Computed values

When SrZnC$_2$N$_4$ (P2$_1$/m) is calculated with DD-r2SCANH, the calculated widest gap near the Fermi level is 5.626 eV and the calculated gap between filled and empty levels is 5.626 eV.
When the point defect $\mathrm{Cd_{Cr}}$ in Na$_3$CrH$_6$ (R-3) (1 out of 7) is calculated with hybrid DFT (HSE06), the calculated widest gap near the Fermi level is 2.748 eV, the calculated gap between filled and empty levels is 0.000 eV, the net spin moment of the cell is 17 μB and the largest spin moment on one atom is 2.358 μB.
When the neutral point defect $\mathrm{As_{i}}$ in ferric arsenate (C2) (calculated in a cell of 24 atoms) is calculated with DFT (PBEsol) (remark: doubtful: the moment doesn't fit the electron count, so bands are partly filled on this k-mesh), the calculated widest gap near the Fermi level is 1.007 eV and the calculated gap between filled and empty levels is 0.000 eV.
When Nb$_4$Co$_5$Sb$_5$ (I-4) is calculated with DD-r2SCANH, the calculated widest gap near the Fermi level is 1.375 eV and the calculated gap between filled and empty levels is 1.375 eV.
When Ga$_4$Al$_3$P$_4$As$_3$ (R3m) is calculated with DFT (PBEsol) (remark: doubtful: it relaxed to a cell whose proportions differ from the given one's by over 8%), the calculated widest gap near the Fermi level is 1.176 eV and the calculated gap between filled and empty levels is 1.176 eV.
We ran hybrid DFT (HSE06) on a neutral Se vacancy (site 2 of 4) in Cd7HgS4Se4 (P1) (32-atom cell) and found that its calculated widest gap near the Fermi level is 1.752 eV and its calculated gap between filled and empty levels is 1.752 eV.
When the point defect $\mathrm{Cl_{Se}}$ (site 1 of 3) in Ga$_8$Se$_3$S$_5$ (P1) (1 out of 6) is calculated with RS-DDH, the calculated widest gap near the Fermi level is 0.868 eV.
When the point defect $\mathrm{I_{Se}}$ (site 3 of 3) in Mo$_4$Se$_7$S (R3m) (1 out of 14) is calculated with optPBE-vdW, the calculated widest gap near the Fermi level is 0.663 eV and the calculated gap between filled and empty levels is 0.000 eV.
When Bi substituting for Ta (site 1 of 2) in SrTa4O11 (P6322) (1 in 8) is calculated with TPSSh, the calculated widest gap near the Fermi level is 3.175 eV and the calculated gap between filled and empty levels is 3.175 eV.
When the point defect $\mathrm{Cd_{Si}}$ (site 3 of 7) in 21R-silicon carbide (R3m) (4.76% Cd doping) is calculated with DD-r2SCANH (remark: doubtful: the moment doesn't fit the electron count, so bands are partly filled on this k-mesh), the calculated widest gap near the Fermi level is 1.443 eV, the calculated gap between filled and empty levels is 0.000 eV, the net spin moment of the cell is 1.776 μB and the largest spin moment on one atom is 0.254 μB. When undoped SiC (21R, R3m) is measured, the band gap is 2.86 eV (4.2 K, indirect, exciton gap (exciton binding energy not added)).
We ran DD-RSH-CAM on a neutral H interstitial in Ba2In2O5 (Pmm2) (36-atom cell) (remark: doubtful) and found that its calculated widest gap near the Fermi level is 1.423 eV. In the lab, Ba2In2O5 (Ima2) shows an optical gap of 2.94 eV (at an unstated temperature, by diffuse reflectance spectroscopy, on a polycrystal).
When the point defect $\mathrm{Cu_{Ga}}$ in hexagonal YGaO$_3$ (P6$_3$cm) (1 out of 6) is calculated with r2SCAN+rVV10, the calculated widest gap near the Fermi level is 2.521 eV and the calculated gap between filled and empty levels is 1.017 eV.